First-principles data

- Ba2SeTe (P4/nmm): HSE06 volume 46.4 Å3/atom
- CsMg3CdP3 (Pmm2): PBEsol static dielectric constant ε_0 14.7
- Sr2Pb3O8 (C2/m): MACE-MPA-0 (machine-learned potential) (remark: without LO-TO splitting) highest phonon wavenumber at q = 0 (without LO–TO splitting) 516 cm-1
- BaMg2Au2 (I4/mmm), +0.75% uniaxial strain along [001]: HSE06 electronic density of states near the Fermi level (within about 0.2 eV) 0.370 states/eV per atom
- Fe2PtNiN (P4/mmm): r2SCAN volume 11.3 Å3/atom
- Ag2FeSnS4 (Fmm2), -2% biaxial strain in the (001) plane: PBEsol longest Fe–neighbour distance in the first coordination sphere 2.237 Å, out-of-plane strain ε_⊥ for the (001) orientation 2.690 %
- CS2 (Pa-3), at 1.5 GPa: rVV10 volume 22.8 Å3/atom
- Li2SnTe3 (Cm), Imm2 order: LDA calculated band gap E_g 0.31 eV
- NdNiO2 (P4/mmm): PBEsol electronic density of states near the Fermi level (within about 0.2 eV) 1.768 states/eV per atom, ⟨v_F⟩ 0.913 10⁵ m/s, spin polarisation near the Fermi level 86.23 %, largest on-site spin moment 2.960 μB
- cubic Mg2Ge, -1% biaxial strain in the (111) plane: vdW-DF2 volume 22.4 Å3/atom
- CoIr3Ga4 (Im-3m): LDA calculated band gap E_g 0.00 eV
- Cr2GaN (R3m), spins ferromagnetic: r2SCAN electronic density of states near the Fermi level (within about 0.4 eV) 0.437 states/eV per atom, spin polarisation near the Fermi level 7.49 %, largest on-site spin moment 2.559 μB; vs expt.: Cr2GaN (P63/mmc): ordered moment 1.56 μB (for Cr, 6 K, neutron powder diffraction)
- Pt3CuAl4 (Pmmm): MS2 formation energy from the elements -0.78 eV per atom
- C4H20B4I2N2O6 (P-1), at 3 GPa: rVV10 volume 8.9 Å3/atom
- Ba2CoB2O6 (R-3m): SCAN calculated band gap E_g 0.00 eV
- Nb2SiSe2 (R-3m): r²SCAN+D3(BJ) volume 20.0 Å3/atom